Calculated properties

Q: What does r2SCAN+rVV10 give for NaSb2F9 (space group P3c1, No. 158)?
A: The magnetic moment per atom is 0.00 μ_B/atom.

Q: What does r²SCAN give for Cu8Ni4Fe3AlS16 (space group I-42m)?
A: The formation energy is -0.50 eV/atom.

Q: What does RPBE give for the (101) surface plane of titanium tin oxide (Ti6Sn2O) (space group I4/mmm, No. 139)?
A: The CO adsorption energy (RPBE) is -2.06 eV.

Q: What does r2SCAN+rVV10 give for CsSc12Si2Te12 (space group P2_1/m, No. 11)?
A: The K0 is 43 GPa.

Q: What does r2SCAN+U+rVV10 give for the (100) surface plane of bismuth nickel manganese oxide (Bi2NiMn2O8) (space group C2/m, No. 12)?
A: The specific surface energy is 0.55 J m-2.

Task: estimate the r²SCAN result for Ba3ZnTa2O9 (space group P-3m1).
Answer: formation energy -3.11 eV/atom

Task: estimate the r²SCAN result for titanium tin oxide (Ti3Sn2O8) (space group R-3m, No. 166).
Answer: volumetric mass density 4.06 g cm⁻³, energy relative to competing phases 66 meV/atom and cohesive energy per atom 6.00 eV/atom

Task: estimate the r2SCAN+rVV10 result for Ba4Zr3TiO12 (space group Im-3m).
Answer: formation energy -3.61 eV/atom

Task: estimate the r²SCAN result for the δ-NiIn (211) surface (spin-paired calculation).
Answer: specific surface energy 1.14 J m-2

Q: What does r²SCAN give for the CaLaGaHfO6 (010) surface (space group Pc, No. 7) (terminated at a different atomic plane)?
A: The specific surface energy is 1.40 J m-2.

Task: estimate the r²SCAN result for La8O10F3 (space group R-3m).
Answer: shear modulus of elasticity 40 GPa and tensile modulus 106 GPa

Q: What does r2SCAN+rVV10 give for lithium rhodium zinc germanide (LiRhZnGe) (space group F-43m, No. 216)?
A: The volumetric mass density is 7.76 g cm⁻³, the energy relative to competing phases is 45 meV/atom, the cohesive energy per atom is 3.73 eV/atom and the DOS at EF is 0.37 per eV per atom.

Q: What does r2SCAN+rVV10 give for olivine-type Mg2SnS4?
A: The volumetric mass density is 3.26 g cm⁻³, the energy relative to competing phases is 20 meV/atom and the cohesive energy per atom is 3.93 eV/atom.
Measurements on it find a density of 3.237 g/cm³ (orthorhombic, single crystal, calculated from X-ray cell).

Q: What does r²SCAN give for Li20Al4H7F25 (space group Cm, No. 8)?
A: The K0 is 46 GPa.

Task: estimate the r²SCAN result for Ac3GeSe2 (space group Immm).
Answer: shear modulus of elasticity 35 GPa and tensile modulus 87 GPa

Q: What does r2SCAN+rVV10 give for CsNdSe2 (space group R-3m)?
A: The K0 is 38 GPa.

Q: What does r²SCAN give for scandium palladium antimonide (ScPd2Sb) (space group Fm-3m, No. 225)?
A: The formation energy is -0.85 eV/atom.

Task: estimate the r2SCAN+rVV10 result for NdBCSe (space group Cmce).
Answer: formation energy -1.13 eV/atom

Q: What does r²SCAN give for the (100) surface of WP3 (space group Pnma)?
A: The specific surface energy is 1.24 J m-2.

Q: What does r²SCAN give for the (221) surface plane of lanthanum rhenium beryllium boride (LaReBeB3) (space group Cmmm, No. 65)?
A: The specific surface energy is 1.82 J m-2.

Q: What does r²SCAN give for ordered Na0.5Li0.5MgSbO4 (space group I-4, No. 82)?
A: The volumetric mass density is 4.50 g cm⁻³ and the cohesive energy per atom is 4.52 eV/atom.

Q: What does r²SCAN give for scandium indium oxide (Sc3InO6) (space group R3, No. 146)?
A: The volumetric mass density is 4.80 g cm⁻³, the energy relative to competing phases is 44 meV/atom and the cohesive energy per atom is 6.46 eV/atom.

Task: estimate the r²SCAN result for ordered ZnTe0.25Se0.625S0.125 (space group P3m1, No. 156).
Answer: formation energy -0.76 eV/atom

Task: estimate the HSE06 result for strontium titanium oxide (SrTi2O5) (space group Pmmn, No. 59).
Answer: atomic volume 13.9 Å³/atom
As measured, SrTi2O5 (Cmm2) has a volume of 24.65 Å³/atom (diffraction).

Task: estimate the r²SCAN result for BaSr2Fe2N4 (space group Immm).
Answer: magnetic moment per atom 0.00 μ_B/atom

Task: estimate the HSE06 result for Lu3Sb5O12 (space group I-43m).
Answer: calculated minimum direct energy gap 4.24 eV and calculated band-gap energy (incl. SOC) 4.20 eV

Task: estimate the PET-MAD corrected by r2SCAN+U, by classical dynamics result for sodium tantalum oxide (NaTaO3) (space group R-3c, No. 167) (element: O, temperature: 1200, vacancies: 2).
Answer: log₁₀ Dtr of O (or upper bound) at 1200 K for a vacancy fraction of 2% on its sublattice (classical MD, DFT-corrected potential) -7.55 cm²/s, base-10 logarithm of the partial ionic conductivity of oxygen at 1200 K with 2% of O sites unoccupied (value or upper bound) -1.97 log₁₀ of S/cm and Ea for O diffusion (2% O-site vacancies, DFT-corrected MLIP-MD) 0.70 eV

Q: What does r2SCAN+rVV10 give for the ordered AlAs0.25P0.75 (10-10) surface (space group P6_3mc, No. 186)?
A: The specific surface energy is 0.98 J m-2.

Q: What does r2SCAN+U give for SrMn(PO4)2 (space group C2/m)?
A: The largest local moment is 2.54 Bohr magnetons, the saturation magnetic polarisation Js is 0.00 T and the energy by which FM order is favored over the best competing order is -5 meV per magnetic atom.

Q: What does r²SCAN give for protactinium iron germanide (PaFeGe) (space group F-43m, No. 216)?
A: The magnetic moment per atom is 0.33 μ_B/atom.

Q: What does r²SCAN give for Lu6Y6Ni2CuGa3Ge6 (space group Pm, No. 6)?
A: The K0 is 79 GPa.

Q: What does r2SCAN+rVV10 give for the (211) surface of Ac2Th2O7 (space group Fd-3m)?
A: The specific surface energy is 1.55 J m-2.